Computed values

HSE06@PBE run on BaBr₂ in Fm3̄m, in the BaCl₂ lattice finished: calculated band gap = 5.8 eV
DFT (PBEsol) run on YScInN3 in Cm, +1.5% shear strain between [001] and [010] finished: harmonic mean of the directional hole effective masses = 0.464 m_0, strain energy per atom = 1.042 meV atom⁻¹, shear stress = 1.745 GPa
PBE+D3 run on wurtzite MgTe, under 3 GPa pressure finished: calculated band gap = 2.9 eV [measured: MgTe (β, wurtzite, P63mc) at ambient pressure: band gap = 3.49 eV (direct)]
DFT (PBE) run on Co₄InTl in P6̄m2, under 6 GPa pressure finished: density of electronic states g(E) within roughly 0.2 eV on either side of the Fermi level = 1.702 states/eV per atom, spin polarization around the Fermi energy = -67.36 %, maximum local spin moment = 1.404 μ_B
DFT (PBEsol) run on HfSi₂O₆ in C222, (100) biaxial strain, ε = -0.8% finished: CBM effective mass = 0.56 m_0
DFT (PBE) run on CoSn₂ in I4/mcm finished: density of electronic states g(E) within roughly 0.2 eV on either side of the Fermi level = 0.544 states/eV per atom
MACE-MPA-0+D3(BJ) (machine-learned potential) run on Cd5Se2Te3 in Cm finished: formation energy from the elements = -0.4 eV/atom
DFT (PBE) run on Zr3TiO8 in I-42m, +1.5% biaxial strain in the (001) plane, other dimensions held (remark: doubtful) finished: CBM effective mass = 2.60 m_0
r2SCAN meta-GGA run on Rb₆Cr₂O₇ in P2₁/c finished: maximum local spin moment = 1.800 μ_B
PET-MAD-S 1.6 (machine-learned potential) run on V₂TiC₃ in P3̄m1 finished: compression modulus = 233 GPa
r2SCAN meta-GGA run on ordered Cs₀.₅K₀.₅Cl in Cmcm finished: formation energy from the elements = -2.2 eV/atom
PET-OMAD-S (machine-learned potential) run on A15 Mo3Ga in Pm-3n, +1.2% biaxial strain in the (110) plane finished: atomic volume = 15 Å^3/atom [measured: unstrained Mo3Ga (Pm-3n): volume = 15.05 Å³/atom (35 K, diffraction)]
DFT (PBE) run on CuMnS₂ in R3̄m (remark: not the ground state) finished: atomic volume = 16 Å^3/atom
DFT (PBEsol) run on CoNiGe₄ in R3̄m, [0001] axis strained uniaxially by +0.5% finished: atomic volume = 15 Å^3/atom
r2SCAN meta-GGA run on Cs2PbGeI6 in Fm-3m (remark: without LO-TO splitting) finished: maximum zone-center phonon frequency (no LO-TO splitting) = 124 cm-1
DFT (PBE) run on Ni₃Al₄ in C2/m, [001] axis strained uniaxially by +0.5% finished: longest Ni bond length in the first coordination shell = 2.519 Å, average transverse strain = -0.265 %
DFT (PBEsol) run on LiInO2 in P41212 finished: ε_s = 8
DFT (PBEsol) run on W₂CrMoO₁₂ in Imm2, under 16 GPa pressure finished: longest Mo bond length in the first coordination shell = 1.861 Å, (V − V_0)/V_0 = -9.014 %
PET-MAD-S 1.6+D3(BJ) (machine-learned potential) run on ZnSiO₃ in C2/m, [010] axis strained uniaxially by +3% finished: atomic volume = 10 Å^3/atom [measured: unstrained ZnSiO3 (C2/c): volume = 11.05 Å³/atom (diffraction)]
DFT (PBEsol) run on NaPF₆ in R3̄ (remark: doubtful) finished: cell parameter a = 5.169 Å
PET-OMAD-S (machine-learned potential) run on delafossite CuInO₂ in R3̄m, (0001) biaxial strain, ε = +1.5% finished: atomic volume = 14 Å^3/atom [measured: unstrained CuInO2 (R-3m): volume = 13.60 Å³/atom (diffraction)]
HSE06@PBE run on BaSr₂O₃ in P3̄m1 finished: calculated band gap = 4.3 eV
PET-OMat-S (machine-learned potential) run on In₂Ga₂AsSb₃ in Pmm2 (remark: without LO-TO splitting) finished: maximum zone-center phonon frequency (no LO-TO splitting) = 210 cm-1
DFT (PBEsol) run on FeCo₂Ga in Cmmm (remark: doubtful) finished: density of electronic states g(E) within roughly 0.2 eV on either side of the Fermi level = 0.356 states/eV per atom, spin polarization around the Fermi energy = 26.50 %